First-principles data

PdLiPt3 (P2/m) was studied in PBEsol, where its volume per atom equals 14.3 A^3/atom.

In the lab, LaVO4 (P21/c) shows a volume of 13.91 Å³/atom (diffraction). Within PBEsol, tetragonal LaVO4 (I41/amd) is found to have a volume per atom of 14.9 A^3/atom.

Within MACE-MPA-0 (machine-learned potential), Zn3CdMg2O6 (P31m) is found to have a volume per atom of 13.0 A^3/atom.

Within MACE-MPA-0 (machine-learned potential), Mg6TeSeO12 (R-3) is found to have a volume per atom of 11.0 A^3/atom.

Within PBE, Li3NaI4 (Pm-3m) is found to have a volume per atom of 29.6 A^3/atom.

Measurements on Li (Im-3m) find a volume of 21.61 Å³/atom (293 K, diffraction). lithium (Li) (Im-3m) was studied in r²SCAN, where its volume per atom equals 21.1 A^3/atom.

Within PET-OMAD-S+D3(BJ) (machine-learned potential), titanium orthosilicate (TiSiO4) (Imm2) is found to have a volume per atom of 20.6 A^3/atom.

In the lab, Nb (Im-3m) shows a volume of 18.07 Å³/atom (diffraction). Within PBE, Nb (Im-3m) is found to have a volume per atom of 18.1 A^3/atom.

Within SevenNet-l3i5 (machine-learned potential), BiAgOTe (P4/nmm) is found to have a volume per atom of 21.8 A^3/atom.

In the lab, Ta2O5 (Pmmm) shows a volume of 12.73 Å³/atom (diffraction). Ta2O5 (Cmmm) was studied in PBEsol, where its volume per atom equals 13.8 A^3/atom.

Within r²SCAN, Ca6Ge2SO (C2/m) is found to have a volume per atom of 24.4 A^3/atom.

Within MACE-MPA-0 (machine-learned potential), Sn2SiGeO8 (Pmmm) is found to have a volume per atom of 10.8 A^3/atom.

When HfCl4 (P2/c) is measured, the volume is 27.35 Å³/atom (diffraction). Within PBE+D3(BJ), hafnium tetrachloride (HfCl4) (P2/c) is found to have a volume per atom of 27.3 A^3/atom.

AlSc2YO6 (R3) was studied in LDA, where its volume per atom equals 11.1 A^3/atom.

In experiments on SnO2 (P42/mnm), the volume is 11.91 Å³/atom (diffraction). Within PBE+D3(BJ), tin dioxide (SnO2) (P3_121) is found to have a volume per atom of 16.4 A^3/atom.

NbScC2 (R-3m) was studied in r²SCAN, where its volume per atom equals 11.8 A^3/atom.

Within PBEsol, Bi3SbS3Te3 (Cm) is found to have a volume per atom of 29.6 A^3/atom.

Cs4H4Se3SO16 (P1) was studied in PBEsol, where its volume per atom equals 17.2 A^3/atom.

Within r²SCAN+D3(BJ), MoWS3Se (Cm) is found to have a volume per atom of 18.6 A^3/atom.

PtTaHfSe6 (Cm) was studied in PBE+D3(BJ), where its volume per atom equals 22.3 A^3/atom.

In2Ag3Ni (Pm) was studied in PET-OMat-S (machine-learned potential), where its volume per atom equals 18.0 A^3/atom.

Within PBEsol, In2CuS4 (Fd-3m) is found to have a volume per atom of 20.4 A^3/atom.

Measurements on Ge (Fd-3m) find a volume of 22.63 Å³/atom (298 K, diffraction). simple cubic germanium was studied in MACE-MPA-0 (machine-learned potential), where its volume per atom equals 19.9 A^3/atom.

Within SevenNet-0 (machine-learned potential), magnesium metastannate (MgSnO3) (R32) is found to have a volume per atom of 11.7 A^3/atom.